Computed values

strontium zinc aluminum germanide (SrZn2AlGe) (space group I4mm) / HISS (remark: without LO-TO splitting) / highest phonon wavenumber at q = 0 (without LO–TO splitting): 329 cm^-1
intermetallic Mo4Cr (space group I4/m) / PBEsol (remark: without LO-TO splitting) / highest phonon wavenumber at q = 0 (without LO–TO splitting): 275 cm^-1
intermetallic PtZn2Al (space group P63/mmc) / HSE06 (remark: without LO-TO splitting) / highest phonon wavenumber at q = 0 (without LO–TO splitting): 356 cm^-1
Cs2SnCl2I2 (space group I4/mmm), +1.6% equibiaxial strain in (100), other strain components zero / PET-OMAD-S+D3(BJ) (machine-learned potential) (remark: without LO-TO splitting) / highest phonon wavenumber at q = 0 (without LO–TO splitting): 111 cm^-1
V2Rh (space group Fd-3m) / HSE06 (remark: without LO-TO splitting) / highest phonon wavenumber at q = 0 (without LO–TO splitting): 498 cm^-1
silver magnesium bismuth oxide (Ag3Mg2BiO6) (space group C2/m) / HSE06 (remark: without LO-TO splitting) / highest phonon wavenumber at q = 0 (without LO–TO splitting): 633 cm^-1
TlKF2 (space group R-3m) / PBEsol (remark: without LO-TO splitting) / highest phonon wavenumber at q = 0 (without LO–TO splitting): 256 cm^-1
LiK2BiCl6 (space group R3) / WC (remark: without LO-TO splitting) / highest phonon wavenumber at q = 0 (without LO–TO splitting): 263 cm^-1
silver tin antimonide (Ag4SnSb) (space group P4/mmm), +1% biaxial strain parallel to (110) / PET-MAD-S 1.6 (machine-learned potential) (remark: without LO-TO splitting) / highest phonon wavenumber at q = 0 (without LO–TO splitting): 141 cm^-1
molybdenum palladium silicide (Mo4PdSi5) (space group P4/mmm) / PET-MAD-S 1.6 (machine-learned potential) (remark: without LO-TO splitting) / highest phonon wavenumber at q = 0 (without LO–TO splitting): 304 cm^-1
NiAs-type IrSn, +0.5% biaxial strain parallel to (11-20) / MACE-MPA-0 (machine-learned potential) (remark: without LO-TO splitting) / highest phonon wavenumber at q = 0 (without LO–TO splitting): 158 cm^-1
FePd2Cu (space group P4/mmm), +1.5% uniaxial strain along [001] / r²SCAN (remark: without LO-TO splitting) / highest phonon wavenumber at q = 0 (without LO–TO splitting): 250 cm^-1
AgBS2 (space group C2/m), lattice parameters set to AgBSe2 values / PET-MAD-S 1.6 (machine-learned potential) (remark: without LO-TO splitting) / highest phonon wavenumber at q = 0 (without LO–TO splitting): 735 cm^-1
Fr6S2IBr (space group P-6m2) / r²SCAN (remark: without LO-TO splitting) / highest phonon wavenumber at q = 0 (without LO–TO splitting): 218 cm^-1
IrC (space group P63/mmc) / MACE-MPA-0 (machine-learned potential) (remark: without LO-TO splitting) / highest phonon wavenumber at q = 0 (without LO–TO splitting): 137 cm^-1
rutile germanium dioxide (space group P42/mnm), +4.5% shear, axes [001] and [100] / MACE-MPA-0 (machine-learned potential) (remark: without LO-TO splitting) / highest phonon wavenumber at q = 0 (without LO–TO splitting): 777 cm^-1; vs lab value: unstrained GeO2 (rutile, P42/mnm): highest zone-centre phonon = 870 cm⁻¹ (single crystal, nonpolarized backscattering Raman)